{"formula": "Co1 Ni1 O2", "sg": "R-3m", "case": "+0.75% uniaxial deformation along [0001]", "xc": "DFT (LDA)", "net magnetization [μ_B/atom]": 0.25}
{"formula": "Hf2 S3 Te1", "sg": "P3m1", "xc": "PBE+D3(BJ)", "E_form [eV per atom]": -1.28}
{"formula": "Mn1 Te1", "sg": "P63/mmc", "case": "+1% uniaxial deformation along [11-20]", "xc": "DFT-PBEsol", "remark": "not the ground state; doubtful", "net magnetization [μ_B/atom]": 1.86}
{"formula": "MoSi3C4", "sg": "P3m1", "case": "+6.75% shear strain between [11-20] and [1-100]", "xc": "GFN1-xTB (tight binding)", "near-Fermi-level density of states (DOS, window half-width ≈ 0.2 eV) [states/eV per atom]": 0.405, "E_strain [meV atom⁻¹]": 15.08, "τ_shear [GPa]": 6.274}
{"formula": "As1 Sb1 Se3", "sg": "R3m", "xc": "PBE+D3(BJ)", "crystal density [g/cm^3]": 5.952, "⟨dNN⟩ [angstrom]": 2.736, "a-axis lattice constant [angstrom]": 3.898, "length of lattice vector c [angstrom]": 27.58, "As-site bond length averaged over the 6 nearest neighbours [angstrom]": 2.734}
{"formula": "Al2AsBi", "sg": "R3m", "xc": "PBEsol0", "calculated minimum vertical band gap [eV]": 0.785}
{"formula": "Al6 As5 P1", "sg": "P3m1", "xc": "DFT-PBE", "crystal density [g/cm^3]": 3.403, "⟨dNN⟩ [angstrom]": 2.454, "a-axis lattice constant [angstrom]": 4.017, "length of lattice vector c [angstrom]": 19.81, "Al-site bond length averaged over the 4 nearest neighbours [angstrom]": 2.466}
{"formula": "CuInSn2O6", "sg": "Pmm2", "xc": "DFT (LDA)", "near-Fermi-level density of states (DOS, window half-width ≈ 0.2 eV) [states/eV per atom]": 0.280, "spin polarisation of the electronic states near the Fermi level [%]": -64.07, "largest atomic spin magnetic moment [μB]": 0.180}
{"formula": "O2 Ti1", "sg": "Pnma", "case": "+0.75% [100]/[010] shear strain", "observed": "unstrained O2 Ti1 (anatase, I41/amd): electron mass 1 m_e (smallest effective mass, slightly oxygen-deficient)", "xc": "DFT-r2SCAN", "electron effective mass [m0]": 2.26}
{"formula": "Cd1 Pb2 Te3", "sg": "P-3m1", "xc": "DFT-r2SCAN", "atomic volume [Å³/atom]": 32.5}
{"formula": "Al4 Co6 Nb1 Ta1", "sg": "Pmm2", "xc": "rev-vdW-DF2", "net magnetization [μ_B/atom]": 0.28}
{"formula": "Al1 Ga3 O6", "sg": "Cm", "case": "pressure: 4 GPa", "observed": "Al0.5Ga1.5O3 (alloy, monoclinic beta, C2/m): band gap 5.15 eV (film, XPS energy loss onset)", "xc": "HSE06@PBE", "calculated energy band gap [eV]": 4.40}
{"formula": "Al2 Ca1 O6 Ti1", "sg": "R32", "xc": "DFT-r2SCAN", "remark": "doubtful", "electron effective mass [m0]": 2.06}
{"formula": "Mo1 S4 W1", "sg": "Pm", "case": "+1% biaxial strain in (001), no Poisson relaxation", "xc": "PBE+D3(BJ)", "lowest ω_opt(Γ) (< 0 if imaginary) [cm^-1]": 145.5, "average ε∞": 12.46, "n_avg (long-wavelength limit, mean over directions)": 3.530}
{"formula": "O6 Pb2 Ti1 Zr1", "sg": "Pmm2", "xc": "DFT-PBE", "remark": "doubtful: it includes the strain energy of another functional's geometry", "E_form [eV per atom]": -2.35}
{"formula": "Cu1 In1 Sn2", "sg": "P-6m2", "xc": "MACE-MPA-0 (machine-learned potential)", "E_form [eV per atom]": 0.04}
{"formula": "C3 Si1 V4", "sg": "P63/mmc", "xc": "rev-vdW-DF2", "near-Fermi-level density of states (DOS, window half-width ≈ 0.4 eV) [states/eV per atom]": 0.583}
{"formula": "Cl2 Co1", "case": "2D slab, isotropic in-plane strain of +1.2%", "xc": "DFT-r2SCAN", "remark": "without LO-TO splitting", "maximum zone-center phonon frequency (no LO-TO splitting) [cm^-1]": 259}
{"formula": "cubic double perovskite Ba2AgO6I", "case": "pressure: 3 GPa", "xc": "MACE-MPA-0 (machine-learned potential)", "atomic volume [Å³/atom]": 15.3}
{"formula": "Al2 As2 Ga1 P1", "sg": "I-4m2", "case": "(001) biaxial strain, ε = +3%", "xc": "PBE+D3", "calculated minimum vertical band gap [eV]": 0.993}
{"formula": "Al2 La1 Zn2", "sg": "P-3m1", "xc": "SevenNet-l3i5 (machine-learned potential)", "lowest ω_opt(Γ) (< 0 if imaginary) [cm^-1]": 73.67}
{"formula": "Ge1 Mg2 O6 Si1", "sg": "R3", "xc": "DFT-r2SCAN", "electron effective mass [m0]": 0.41}
{"formula": "O6 Pb2 Sn1 Ti1", "sg": "P4/mmm", "case": "pressure: 4 GPa", "xc": "DFT-PBEsol", "a-axis lattice constant [angstrom]": 5.605, "length of lattice vector c [angstrom]": 3.985, "crystal density [g/cm^3]": 8.978, "⟨dNN⟩ [angstrom]": 2.124}
{"formula": "Hf1 O8 Si1 Sn2", "sg": "Cmm2", "case": "lattice parameters set to Sn2GeSiO8 values", "xc": "PBE0", "calculated energy band gap [eV]": 5.36}